Computed values

Ag2CoAl (space group Fm-3m) by GGA-PBEsol -> calculated band gap 0.0 eV
ordered GeSe0.5Te0.5, sheet, +3% equibiaxial in-plane strain by r²SCAN+rVV10 -> ionization potential 4.7 eV
rock-salt InN (space group Fm-3m), on the lattice of ScN by PET-MAD-S 1.6 (machine-learned potential) -> shear modulus (Hill average) 153.0 GPa, Young's modulus (Hill average) 396.9 GPa, elastic constant C11 524.9 GPa, elastic constant C12 227.0 GPa, elastic constant C44 155.7 GPa, Poisson's ratio (Hill average) 0.297
PdCoPt3Ni3 (space group Pmm2) by GGA-PBE -> density of states within about 0.2 eV of the Fermi level 1.379 states/eV per atom, spin polarisation near the Fermi level -60.89 %, largest spin moment on one atom 1.978 μB
GaAl2N3 (space group P3m1), +1% biaxial strain in the (0001) plane by HSE06@PBE -> calculated band gap 4.0 eV [measured: GaAl2N3 (alloy, P63mc): band gap 4.87 eV (film, optical transmittance and reflectance)]
MnB2 (space group P6/mmm), (0001) in-plane biaxial strain of -0.8% by GGA-PBEsol -> density of states within about 0.4 eV of the Fermi level 0.265 states/eV per atom, largest spin moment on one atom 2.091 μB, energy relative to the unstrained cell 1.962 meV/atom, mean in-plane stress, positive in tension -5.101 GPa [measured: unstrained MnB2 (P6/mmm): ordered moment 2.6 μB (for Mn, by neutron diffraction)]
LiAlBiNbO6 (space group Pm) by MACE-MPA-0+D3(BJ) (machine-learned potential) -> volume 12 Å³/atom
IrPdNi2Si2Ge2 (space group Pm) by LDA -> density of states within about 0.2 eV of the Fermi level 0.300 states/eV per atom
Ga4Te2SeS, sheet, uniaxial strain of +2% parallel to the shortest primitive vector by GGA-PBEsol -> lattice constant a 3.941 Å, lattice constant b 6.609 Å, mean distance to the nearest neighbour 2.461 Å, height between the outermost atoms 5.144 Å, shortest distance from Te to its first shell of neighbours 2.636 Å, longest distance from Te to its first shell of neighbours 2.663 Å
WSSe, sheet, +2% equibiaxial in-plane strain by SevenNet-0 (machine-learned potential) (remark: without LO-TO splitting) -> highest zone-center phonon 382 cm-1
WCoNiPdSi8 (space group R3m) by r²SCAN+rVV10 -> density of states within about 0.4 eV of the Fermi level 0.236 states/eV per atom
AuCu3-type ScIn3 (space group Pm-3m) by GGA-PBE -> density of states within about 0.2 eV of the Fermi level 0.492 states/eV per atom, mean Fermi velocity 6.468 10⁵ m/s, shear modulus (Hill average) 21.48 GPa, Young's modulus (Hill average) 57.18 GPa, elastic constant C11 86.70 GPa, elastic constant C12 41.38 GPa